Simulation summary

[r2SCAN] CaFe₄Sb₁₂ [Im-3]: spin magnetic moment of Fe = 1.45 Bohr magnetons
[vdW-DF-cx] Y-124 [Cmmm]: bulk modulus B0 = 121 GPa; vs experimental value: bulk modulus 112 GPa (powder, X-ray diffraction)
[r²SCAN+D4] orthorhombic silicon diselenide [Ibam]: V/N = 28.4 Å^3/atom; vs experimental value: volume 28.28 Å³/atom (diffraction)
[revPBE+D3] L21 Ru₂SiV: V/N = 12.4 Å^3/atom
[DD-RSH-CAM with spin-orbit coupling] rock-salt potassium bromide, on the r2SCAN+rVV10 structure: calculated Eg^dir = 7.72 eV; vs experimental value: band gap 7.5 eV (NaCl structure, approximate value)
[QSGW with the vertex] K2Sn2S5 [C2/c], on the r2SCAN+rVV10 structure: calculated Eg^dir = 3.18 eV
[r²SCAN+rVV10, at 300 K with vibrations] rock-salt europium selenide: V/N = 28.4 Å^3/atom; vs experimental value: volume 29.66 Å³/atom (diffraction)
[DD-RSH-CAM with spin-orbit coupling] B₂CsNbO₆ [Pmn2₁], on the r2SCAN structure: calculated Eg^dir = 7.21 eV
[r²SCAN+rVV10] barium azide [P2₁/m]: calculated band gap Eg = 4.22 eV
[r2SCAN] LiSrAlF6 [P-31c]: formation energy per atom = -3.88 eV/atom
[r²SCAN+rVV10] NbFeSb [F-43m]: V/N = 17.2 Å^3/atom
[r²SCAN+rVV10] Ag₂Cs₂S₄Ti [P4₂/mcm]: calculated Eg^dir = 2.08 eV
[r²SCAN+U+rVV10] CdI2-type cobalt(II) bromide: spin magnetic moment of Co = 2.67 Bohr magnetons; vs experimental value: ordered moment 2.8 μB (for Co, by neutron diffraction)
[BEEF-vdW] 1T-SnSe2 [P-3m1]: V/N = 29.7 Å^3/atom; vs experimental value: volume 25.73 Å³/atom (diffraction)
[LAK] AlGeNa [P4/nmm]: longitudinal sound speed cl = 4.92 km/s, transverse speed of sound = 2.88 km/s, θD = 340 K
[DD-r²SCANH with spin-orbit coupling] scheelite-type PbWO4 [I41/a], on the r2SCAN structure: calculated Eg^dir = 5.04 eV; vs experimental value: optical gap 3.8 eV (Urbach fit of room-temperature absorption edge)
[PBE0] CeCu₂Si₂ [I4/mmm]: V/N = 16.7 Å^3/atom; vs experimental value: volume 16.59 Å³/atom (198 K, diffraction)
[BLYP] CdGeLi₂S₄ [Pmn2₁]: V/N = 22.9 Å^3/atom; vs experimental value: volume 21.10 Å³/atom (296 K, diffraction)
[PBE] NaCl-type cesium hydride: effective isotropic shear modulus μ = 6.83 GPa, isotropic Young's modulus = 16.4 GPa, isotropic Poisson ratio ν = 0.199, C11 = 20.9 GPa, C12 = 3.2 GPa, C13 = 3.2 GPa
[revPBE] beta-lithium gallate: clamped-ion dielectric permittivity ε(∞) = 3.30; vs experimental value: electronic permittivity 3.05 (along a)
[BEEF-vdW] Fe2BP3O12 [P63/m]: spin magnetic moment of Fe = 3.81 Bohr magnetons
[r2SCAN] brownmillerite dicalcium ferrite: unit cell dimension a = 5.423 angstrom, unit-cell edge length b = 14.668 angstrom, unit cell dimension c = 5.572 angstrom; vs experimental value: a = 5.426, c = 5.597 Å (powder, 295 K, X-ray Rietveld refinement, on the paper's own axes)
[PBE0] barium manganese arsenide [I4/mmm]: θD = 257 K; vs experimental value: Debye temperature 246 K (tetragonal ThCr2Si2-type, calorimetric, low-temperature heat capacity)
[PBE0] lacunar spinel AlS₈V₄ [F-43m]: calculated band gap Eg = 2.02 eV
[revTPSS] SmCrO3 [Pnma] (remark: 4f levels left out): calculated band gap Eg = 1.85 eV
[AM05] monazite-(Nd) (neodymium phosphate): V/N = 12.2 Å^3/atom; vs experimental value: volume 12.14 Å³/atom (diffraction)
[HSEsol] trippkeite copper(II) metaarsenite: unit cell dimension a = 8.603 angstrom, unit cell dimension c = 5.508 angstrom; vs experimental value: a = 8.59, c = 5.57 Å (trippkeite, single crystal, X-ray diffraction)
[LDA] AsCV₂ [P6₃/mmc]: formation energy per atom = -0.65 eV/atom
[PBE+D3] rubidium-intercalated graphite (RbC₈): unit cell dimension a = 4.961 angstrom, unit-cell edge length b = 8.593 angstrom, unit cell dimension c = 22.456 angstrom; vs experimental value: a = 4.95, c = 22.78 Å (on the paper's own axes)
[HSE06, corrected for spin-orbit coupling] demicheleite-(I) (BiSI) [Pnma] (remark: it relaxed far from the starting structure): calculated Eg^dir = 1.81 eV; vs experimental value: smallest direct gap 1.63 eV (room-temperature photoluminescence peak)
[PBE0] manganese niobate [Pbcn] (remark: of the electrons alone, at long wavelengths): optical index n = 2.17, optical birefringence = 0.108
[r²SCAN+rVV10] GeP₄Rb₄Se₁₂ [Pca2₁]: V/N = 29.8 Å^3/atom; vs experimental value: volume 30.18 Å³/atom (293 K, diffraction)